At the HSE level, Pb on the Mo site (Pb_Mo) in monoclinic Zr6MoAg (C2/m) (site fraction 1/4) shows a substitutional energy of -1.09 eV.
According to r2SCAN+D3(BJ), the (001) surface of tetragonal YNbO4 (I41/a) (5.4 Å film) has an ionisation energy of 7.57 eV.
At the DFT-LDA level, La on the Hf site (La_Hf) (15-fold site) in trigonal Hf5Si3 (P-31m) (site fraction 1/30) (remark: doubtful: it includes the strain energy of another functional's geometry) shows a substitutional energy of 1.50 eV.
According to r²SCAN, a neutral Cu vacancy in BaCuO2 (P4/mmm) (32-atom cell) has a density of states within about 0.4 eV of the Fermi energy of 0.393 states/eV per atom.
At the SevenNet-0 (machine-learned potential) level, a neutral missing O atom (v_O) (site 2 of 3) in monoclinic Hf3SnO8 (C2/m) (36 atoms per supercell, pure elements as reference) shows a ΔE_f of 4.66 eV.
At the HSE level, spinel ZnGa2O4 shows an a-axis length of 8.352 Å, a crystal density of 6.130 g/cm3, an average nearest-neighbor distance ⟨d_NN⟩ of 1.985 Å and an average bond length from Zn to its 4 closest atoms of 1.981 Å. Experiment gives it a = 8.333 Å (powder, X-ray diffraction) and a density of 6.17 g/cm³ (spinel, single crystal).
At the r2SCAN+SOC level, orthorhombic CaLa2Pt2PdSn3 (Amm2) shows a density of states within about 0.2 eV of the Fermi energy of 0.371 states/eV per atom.
At the AM05 level, a neutral Cu-on-P antisite (10-fold site) in Cs3RbCu2P2 (Pm) (32-atom cell) shows a calculated largest gap near E_F of 0.457 eV and a calculated highest occupied to lowest unoccupied eigenvalue gap of 0.457 eV.
At the DFT-LDA level, orthorhombic Cd4STe3 (Pmn21) shows a G_H of 15.52 GPa, a Young's modulus E in the Hill approximation of 42.14 GPa and a Poisson's ratio (Voigt–Reuss–Hill average) of 0.357.
At the vdW-DF3-opt2 level, a (100)-oriented monoclinic PtTe5 surface (P2/m) (film 20.4 angstroms in thickness) (remark: doubtful: it includes the strain energy of another functional's geometry) shows a γ_surf of 0.40 J/m2.
According to HSEsol, CsRbSe6 (P1) has a calculated electronic band gap of 1.91 eV.
According to HSE, CsRbNbVN4 (F-43m) has a calculated electronic band gap of 1.83 eV.
According to AM05, NbMoCo5Al (Amm2) has a density of states within about 0.4 eV of the Fermi energy of 0.895 states/eV per atom.
At the GAM level, the (110) surface of PdNiZnIn (F-43m) (10.9 Å film) shows a work function of 4.40 eV.
According to HISS+SOC, a (100)-oriented monoclinic BaSnNb2O8 surface (C2/m) (film 9.0 angstroms in thickness) has an ionisation energy of 7.55 eV.
According to HSE, the (001) surface of La2YNi (Pnma) (9.4 Å film) has a calculated electronic band gap of 0.00 eV.
According to optB88-vdW, a nanosheet of monoclinic HfTaSnSe6 (Cm) (layer count 2) has a work function of 5.45 eV.
At the rev-vdW-DF2 level, a neutral missing Pt atom (v_Pt) (site 2 of 4) in tetragonal Ca2Pt7CuP3 (I-4m2) (26 atoms per supercell) shows a density of states within about 0.4 eV of the Fermi energy of 0.462 states/eV per atom.
At the PET-MAD-S 1.6 (machine-learned potential) level, orthorhombic V15W (Cmmm) shows a G_H of 29.99 GPa, a Young's modulus E in the Hill approximation of 83.63 GPa and a Poisson's ratio (Voigt–Reuss–Hill average) of 0.394.
At the HSE level, Cr on the Ti site (Cr_Ti) (3-fold site) in Ti3C2Si MAX phase (site fraction 1/24) shows a substitutional energy of 3.04 eV.
According to optB88-vdW, Ag on the Rh site (Ag_Rh) in rhombohedral La2Rh3Ni (R-3m) (site fraction 1/12) (remark: doubtful: it includes the strain energy of another functional's geometry) has a substitutional energy of 1.00 eV.
According to MS-PBEl, a neutral missing Ru atom (v_Ru) in cubic Ta2CrRu (Fm-3m) (32 atoms per supercell, pure elements as reference) (remark: doubtful: it includes the strain energy of another functional's geometry) has a ΔE_f of 3.26 eV.
According to SG4, cubic Au4In7Bi (P-43m) has a density of states within about 0.4 eV of the Fermi energy of 0.344 states/eV per atom.
At the HSE level, monoclinic Hf2Te (C2/m) shows a calculated electronic band gap of 0.00 eV.